Calculated properties

[MS2] Mg6SeSTe4 (C222): conduction-band effective mass = 0.26 m_0
[PBE+D3(BJ)] aluminium nitride (AlN): bulk modulus = 202 GPa [expt.: bulk modulus 220 GPa (wurtzite)]
[PBE+D3(BJ)] orthorhombic TlIn3PAs3 (Amm2): calculated band gap Eg = 0.00 eV
[PBE] orthorhombic LaYAl2O6 (Imm2): ΔEf = -3.26 eV per atom
[PBEsol] cubic RbKRhF6 (F-43m), under uniaxial strain of -1.5% in the [001] direction: mean atomic volume = 16.4 Å3/atom
[r2SCAN+rVV10] Co (Fm-3m): C12 = 183.1 GPa, C44 = 177.0 GPa, maximum site-projected spin moment = 1.931 Bohr magnetons [expt.: C12 160 GPa (298 K), C44 92 GPa (298 K); Co (cubic close-packed (fcc), nanocrystalline, Fm-3m): ordered moment 1.8 μB (film, 21.6 nm, for Co, 300 K, SQUID magnetometry)]
[r2SCAN] monoclinic ordered Hf0.5Ti0.5IrSi2 (Pm): d_min(Hf–first shell) = 2.461 Å, longest Hf–X distance (X = first-shell neighbor) = 2.983 Å
[PBE] orthorhombic VMo2Si6 (Fmmm), biaxially strained by -1.5% in the (100) plane: DOS near EF (about ±0.2 eV) = 0.344 states/eV per atom, strain energy per atom = 9.915 meV/atom, mean in-plane stress (negative in compression) = -8.227 GPa
[PBE+D3(BJ)] orthorhombic GeMoN2F4 (Amm2): calculated minimum direct energy gap = 2.648 eV
[LDA] trigonal Li13Ge5 (P-3m1): DOS near EF (about ±0.4 eV) = 0.164 states/eV per atom
[r2SCAN+D4] RbAu4Tl6 (P-6m2) (remark: doubtful): DOS near EF (about ±0.4 eV) = 0.361 states/eV per atom
[SevenNet-0 (machine-learned potential)] half-Heusler ScNiBi (F-43m): mean atomic volume = 20.4 Å3/atom
[PET-MAD-S 1.6+D3(BJ) (machine-learned potential)] zincblende beryllium selenide, uniaxial [111] strain of -3.6%, laterally clamped: strain energy per atom = 12.70 meV/atom, uniaxial stress (tension positive) = -6.900 GPa
[PBEsol] orthorhombic ordered Hf0.25Zr0.75O2 (Pmm2), biaxially strained by -1% in the (001) plane: strain energy per atom = 4.338 meV/atom, mean in-plane stress (negative in compression) = -5.976 GPa
[r2SCAN] CsCl-type LaZn (Pm-3m): mean atomic volume = 26.4 Å3/atom [expt.: volume 26.37 Å³/atom (diffraction)]
[HSE06@PBE] hexagonal Na3Ba3BiP2 (P-6), [0001]–[11-20] shear strain: +5.4%: calculated minimum direct energy gap = 1.113 eV